Task: estimate the PBE result for LuN(001) surface (Fm-3m, No. 225) (7.1 Å film).
Answer: ionization energy 3.26 eV

Q: What does PBEsol give for InAl<sub>3</sub>N<sub>4</sub>(010) surface (Cm, No. 8) (4.8 Å film)?
A: The ionization energy is 5.30 eV.

Q: What does LDA give for a nanosheet of BiInTe<sub>3</sub> (C2/m, No. 12) (2 layers) (remark: doubtful: the cells may differ in a second way, such as a distortion that only some of them made, so their differences needn't come from the stated change)?
A: The ionization energy is 5.45 eV.

Q: What does r2SCAN+rVV10 give for Nb<sub>2</sub>O<sub>5</sub>(010) surface (Pmmn, No. 59) (19.3 Å film)?
A: The ionization energy is 6.09 eV.
In experiments on Nb2O5 (phase not stated), the ionisation energy is 7.79 eV.

Task: estimate the HSE06@PBE result for InGaN<sub>2</sub>(11-20) surface (P3m1, No. 156) (6.7 Å film).
Answer: ionization energy 6.16 eV

Q: What does r²SCAN give for the (11-20) surface of InAlAsBi (R3m) (6.7 Å film)?
A: The ionization energy is 4.86 eV.

Task: estimate the HSE06@PBE result for rocksalt SrO(110) surface (Fm-3m, No. 225) (5.4 Å film).
Answer: ionization energy 4.02 eV

Task: estimate the r2SCAN+rVV10 result for a sheet of 3R-MoS2 (R3m) (1 layer).
Answer: ionization energy 6.13 eV
As measured, MoS2 (2H monolayer, P63/mmc) has an ionisation energy of 6.02 eV (monolayer, UPS).

Q: What does vdW-DF-cx give for a sheet of InTaS2Se2 (Pm) (2 layers) (remark: doubtful)?
A: The ionization energy is 5.78 eV.

Task: estimate the LDA result for α-cristobalite-like CO<sub>2</sub>(100) surface (P4<sub>1</sub>2<sub>1</sub>2, No. 92) (9.9 Å film).
Answer: ionization energy 8.46 eV

Q: What does HSE06@PBE give for a nanosheet of LiInBr<sub>2</sub>I<sub>2</sub> (P2/m, No. 10) (2 layers) (remark: doubtful: the step to a band edge, which was taken from another method's bands, may not hold here)?
A: The ionization energy is 7.22 eV.

Task: estimate the PBEsol result for Si substituting for B in a sheet of BN (11.1% Si) (remark: doubtful).
Answer: ionization energy 4.54 eV